Calculated properties

Within PET-MAD-S 1.6 (machine-learned potential), Zr$_4$S$_4$SeTe$_3$ (R3m, no. 160) is found to have a bulk modulus of 38 GPa.
KScBr4 (Cmmm) (+3% shear strain between [001] and [100]) was studied in r²SCAN, where its calculated band gap equals 2.80 eV.
delafossite CuGaO2 (R-3m) was studied in SCAN (remark: doubtful), where its hole mass (harmonic mean over directions) equals 1.560 m_e.
Within MACE-MPA-0 (machine-learned potential), Pb2ZrSnO6 (P4mm) is found to have a volume of 14.8 Å³/atom.
Ga$_4$Al$_2$P$_5$As (Pmm2, no. 25) was studied in PET-MAD-S 1.6 (machine-learned potential), where its bulk modulus equals 76 GPa.
Within MACE-MPA-0 (machine-learned potential), CoNi3Si8 (C2/m) (-0.75% biaxial strain in the (010) plane) is found to have an energy relative to the unstrained cell of 1.295 meV/atom and a mean in-plane stress, positive in tension of -2.121 GPa.
Within MACE-MPA-0 (machine-learned potential), thallium iodide (Fm$\bar{3}$m, no. 225) is found to have a volume of 45.5 Å³/atom. As measured, TlI (Pm-3m) has a volume of 36.99 Å³/atom (diffraction).
copper diselenite (C2/c, no. 15) (+0.75% (010) biaxial strain) was studied in SevenNet-0+D3(BJ) (machine-learned potential) (remark: not the ground state), where its volume equals 13.6 Å³/atom. As measured, unstrained CuSe2O5 (C2/c) has a volume of 13.97 Å³/atom (292 K, diffraction).
SnSiO$_4$ (C2, no. 5) was studied in PW91, where its calculated band gap equals 3.04 eV.
Within PBE, ScHfCu$_2$ (P4/mmm, no. 123) is found to have a volume of 17.2 Å³/atom.
Within PET-MAD-S 1.6 (machine-learned potential), kesterite Ag2ZnGeS4 (I-4) is found to have a formation energy of -0.51 eV/atom. Measurements on Ag2ZnGeS4 (phase not stated) find a formation enthalpy of -449.2 kJ/mol (298.15 K, from equilibrium with GeS, GeS2 and ZnS, extrapolated from about 500 K, EMF of galvanic cells).
Within PBEsol, Ga$_4$AsSb$_3$ (R3m, no. 160) (+1.5% (0001) biaxial strain) is found to have a lattice constant a of 4.316 Å, a lattice constant c of 82.40 Å, a density of 5.389 g/cm³, a mean distance to the nearest neighbour of 2.588 Å, a shortest distance from Ga to its first shell of neighbours of 2.455 Å and a longest distance from Ga to its first shell of neighbours of 2.661 Å.
MoSeTe (P-3m1) was studied in rev-vdW-DF2, where its lattice constant a equals 3.421 Å, its lattice constant c equals 13.62 Å, its density equals 7.281 g/cm³, its mean distance to the nearest neighbour equals 2.607 Å, its shortest distance from Mo to its first shell of neighbours equals 2.550 Å and its longest distance from Mo to its first shell of neighbours equals 2.721 Å.
Within SevenNet-0 (machine-learned potential), ErNbInC (P6$_3$mc, no. 186) is found to have a bulk modulus of 116 GPa.
LaAg (Pm$\bar{3}$m, no. 221) was studied in revPBE, where its density of states within about 0.2 eV of the Fermi level equals 1.086 states/eV per atom and its mean Fermi velocity equals 4.425 10⁵ m/s.
Cd2AsBr (#156) was studied in PBEsol, where its lowest optical phonon at the zone centre (negative if imaginary) equals 30.87 cm⁻¹.
AsNbO4 (Pna21) (+2.4% uniaxial strain along [001], other dimensions held) was studied in PBEsol (remark: doubtful), where its mean electron effective mass equals 2.60 m_e.
GeSi4C7 (P-6) (+2.25% shear strain between [11-20] and [1-100]) was studied in PBE+D3, where its calculated smallest direct gap equals 0.264 eV.
Ta$_3$WC$_2$N$_2$ (Cm, no. 8) (-1.2% (100) biaxial strain) was studied in TPSS, where its density of states within about 0.2 eV of the Fermi level equals 0.374 states/eV per atom.
Within HSE03, gallium phosphide (P6$_3$mc, no. 186) (lattice fixed to that of InP) is found to have a calculated band gap of 0.37 eV. In the lab, unstrained GaP (F-43m) shows a band gap of 2.26 eV (approximate).
CoNiSi$_2$ (Pmn2$_1$, no. 31) was studied in LDA, where its volume equals 11.4 Å³/atom.
rock-salt PbTe (Fm-3m) was studied in MS2, where its volume equals 33.6 Å³/atom. Experiment gives it a volume of 33.73 Å³/atom (diffraction).
Ni$_4$ZnO$_5$ (Immm, no. 71) (+2% (001) biaxial strain) was studied in PBE, where its longest distance from Ni to its first shell of neighbours equals 2.162 Å and its strain normal to the (001) plane equals -2.041 %.
Within MACE-MPA-0 (machine-learned potential), HfZr2Ni3Al3 (Amm2) (+4.5% biaxial strain in the (001) plane) is found to have an energy relative to the unstrained cell of 36.37 meV/atom and a mean in-plane stress, positive in tension of 7.482 GPa.
NbRe$_5$ (Cmmm, no. 65) was studied in PET-OMAD-S (machine-learned potential) (remark: without LO-TO splitting), where its highest zone-center phonon frequency equals 224 cm-1.
Within MACE-MPA-0 (machine-learned potential), Ni$_3$Ru$_4$ (I4/mmm, no. 139) is found to have a shear modulus (Hill average) of 125.7 GPa, a Young's modulus (Hill average) of 321.9 GPa, an elastic constant C11 of 416.5 GPa, an elastic constant C12 of 118.9 GPa, an elastic constant C13 of 193.3 GPa and an elastic constant C33 of 357.3 GPa.
Within Stillinger-Weber (force field), Zn$_4$SSe$_3$ (Cm, no. 8) (ordered Cm structure with 46% unlike-atom pairs) is found to have a volume of 22.1 Å³/atom.
EuAgNiP2 (I-4m2) was studied in PBEsol, where its volume equals 16.1 Å³/atom.
Within PBE, PdNi$_3$Ge$_2$Si$_2$ (Pm, no. 6) (+1.5% (010) biaxial strain) is found to have a density of states within about 0.2 eV of the Fermi level of 0.320 states/eV per atom, an energy relative to the unstrained cell of 2.143 meV/atom and a mean in-plane stress, positive in tension of 1.172 GPa.
V$_3$Cr$_6$Co$_3$C$_2$ (Imm2, no. 44) was studied in PBE, where its volume equals 10.9 Å³/atom.
YScAlN3 (P3m1) (-0.8% uniaxial strain along [1-100]) was studied in PET-OMat-S+D3(BJ) (machine-learned potential), where its energy relative to the unstrained cell equals 0.659 meV/atom and its uniaxial stress, positive in tension equals -2.352 GPa.
Within MACE-MPA-0 (machine-learned potential), PbHfSi$_3$O$_9$ (P$\bar{6}$c2, no. 188) is found to have a lowest optical phonon at the zone centre (negative if imaginary) of 11.97 cm⁻¹.